AlSbSe2S (Pnma) | r2SCAN+rVV10 | E_form -0.67 eV per atom
YPtAs (P63mc) | r2SCAN | E_form -1.36 eV per atom
K₂AsBr₅ (I4mm, No. 107) | HSEsol | E_form -1.17 eV per atom
ZnScGaO₄ (R3m, No. 160) | HSE06 | E_form -2.47 eV per atom
CuBe₃S₄ (Pmm2, No. 25) | r2SCAN+rVV10 | E_form -0.95 eV per atom
MnSiTeO₆ (P312, No. 149) | r2SCAN+U+rVV10 | E_form -2.01 eV per atom
ZrIBr (P21/m) | r2SCAN+rVV10 | E_form -1.25 eV per atom
TiTa₂Os₂ (R3̄m, No. 166) | PBE | E_form -0.45 eV per atom
NaLi₂AuO₂ (Pnnm, No. 58) | r2SCANh | E_form -1.44 eV per atom
Ba2Cu3O6 (Pmmm) | r2SCAN | E_form -1.58 eV per atom
WC (P6₃/mmc, No. 194) | r2SCAN | E_form 0.06 eV per atom; vs measured: WC (P-6m2): formation enthalpy -40.1 kJ/mol (at 298 K, by combustion calorimetry)
Mn₂TeO₆ (Pmn2₁, No. 31) | PBE | E_form -1.27 eV per atom
ZrMnSbN (P4/nmm, No. 129) | r2SCAN+rVV10 | E_form -0.90 eV per atom
ThZrPt2Sn2 (R3m) | r2SCAN | E_form -1.14 eV per atom
Ba₃P₁₄ (C2, No. 5) | r2SCAN+rVV10 | E_form -0.60 eV per atom
Na₂CdSn (P6₃/mmc, No. 194) | r2SCAN+rVV10 | E_form -0.27 eV per atom
TiPdAs (Pnma, No. 62) | PBE | E_form -0.72 eV per atom
PdSbTe (P2₁3, No. 198) | r2SCAN+rVV10 | E_form -0.38 eV per atom
NiFeVO₄ (P4₁22, No. 91) | r2SCAN+U | E_form -1.90 eV per atom
TlAgCdSe₂ (P3̄m1, No. 164) | r2SCAN+rVV10 | E_form -0.43 eV per atom
NiPt₂B₂ (P6₃/mmc, No. 194) | r2SCAN | E_form -0.25 eV per atom
K₂NaSbS₃ (Cc, No. 9) | r2SCAN | E_form -1.10 eV per atom
Sr₂OsO₅ (C2/c, No. 15) | r2SCAN | E_form -2.22 eV per atom
EuSO₄ (P2₁/m, No. 11) | r2SCAN+rVV10 | E_form -2.38 eV per atom